[PET-OMat-S (machine-learned potential)] Sn₄Pd in Ccce: formation energy = -0.24 eV/atom [experimental value: formation enthalpy = -135 kJ/mol, or -0.2798 eV/atom]
[DFT (LDA)] Ga₂AsBi in R3m: unit-cell parameter a = 4.190 Å, unit-cell edge length c = 20.70 Å
[MACE-MPA-0 (machine-learned potential)] In3AsSb2 in P3m1: volume = 34.0 A^3/atom
[r²SCAN+rVV10] LaPtGe in I41md, (110) surface, 6.1 Å film (remark: doubtful: it includes the strain energy of another functional's geometry): surface energy γ = 1.28 J/m2
[PET-OMat-S (machine-learned potential)] (100) MoNb₃CN₂ surface in I4mm, 10.9 Å thick layer: surface energy γ = 1.25 J/m2
[DFT-PBEsol] (11-20) Al₂GaNi₂ surface in P3m1, 4.0 Å thick layer: WF = 4.66 eV
[DFT-PBEsol] (0001) Ti₃N₂ surface in R-3c, 9.5 Å thick layer: density of states N(E) averaged over approximately E_F ± 0.2 eV = 0.913 states/eV per atom
[DFT-r2SCAN] (11-20) ordered AlAs₀.₅Sb₀.₅ surface in P3m1, 10.4 Å thick layer: mean nearest-neighbour (NN) spacing = 2.492 Å, slab thickness between the outermost nuclei = 9.192 Å, separation of the closest pair of atoms = 2.400 Å
[DFT-r2SCAN] ZrTiGe2Si2 in C2: density of states N(E) averaged over approximately E_F ± 0.2 eV = 0.333 states/eV per atom
[DFT-PBEsol] ordered In₀.₅Ga₁.₅C₃N₆ in R3: mean electronic dielectric constant ε_∞ = 4.504, zero-frequency electronic refractive index (directional average) = 2.122
[PBE+D3(BJ)] hexagonal H₂CdO₂, neutral interstitial hydrogen, biaxially strained by +1% in the (0001) plane (ordered-cell indices), supercell of 45 atoms: max. displacement of host atoms = 0.832 Å
[DFT-PBEsol] ordered In₀.₅Ga₀.₅As₀.₅Sb₀.₅ in Pmm2, neutral interstitial arsenic, supercell of 32 atoms: max. displacement of host atoms = 1.238 Å
[r²SCAN+D3(BJ)-ATM] ordered Hf₀.₇₅Zr₀.₂₅S₁.₂₅Se₀.₇₅ in Cm, vanadium on the hafnium site (next to 4 S and 2 Se), 1 out of 6: net μ_spin per cell = 1 Bohr magnetons, largest local magnetic moment (spin contribution) = 1.271 Bohr magnetons
[PBE+D3(BJ)] HfSeTe in P3m1, 2D slab, 2L: density of states N(E) averaged over approximately E_F ± 0.2 eV = 0.202 states/eV per atom
[DFT-PBEsol] YP₂ in Pnma: formation energy = -1.04 eV/atom
[DFT-PBE] ordered YTa₀.₅Nb₀.₅O₄ in P2: effective mass of electrons = 3.42 m₀
[DFT-PBE] hcp copper, neutral interstitial copper, supercell of 36 atoms: density of states N(E) averaged over approximately E_F ± 0.4 eV = 0.331 states/eV per atom
[DFT-PBEsol] IrPt in R-3m, Ag substituting for Pt, 1 in 16: density of states N(E) averaged over approximately E_F ± 0.4 eV = 1.265 states/eV per atom
[PBE0] vacancy-ordered double perovskite cesium tin(IV) iodide, neutral cesium vacancy, supercell of 36 atoms (remark: doubtful): net μ_spin per cell = 1 Bohr magnetons
[DFT-PBE] (010) Ag₂GeS₃ surface in Cmc2₁, 3.5 Å thick layer: CBM depth below vacuum = 3.88 eV
[WC] (11-20) ordered Mg₀.₅Cd₀.₅S surface in P3m1, 8.2 Å thick layer: theoretical band gap E_g = 2.43 eV
[r²SCAN+D3(BJ)] (100) Ga₃As₂Sb surface in I-4m2, 6.2 Å thick layer: ionization potential = 4.82 eV
[DFT-PBE] VCuLi₂S₄ in P-42m, titanium on the vanadium site, 1 out of 4 (remark: doubtful: the moment doesn't fit the electron count, so bands are partly filled on this k-mesh): theoretical max. energy gap near E_F = 1.235 eV, theoretical energy gap between occupied and unoccupied states = 0.000 eV
[DFT-PBE] LaNiBN in P4/nmm: volume = 13.1 A^3/atom [experimental value: volume = 13.29 Å³/atom (diffraction)]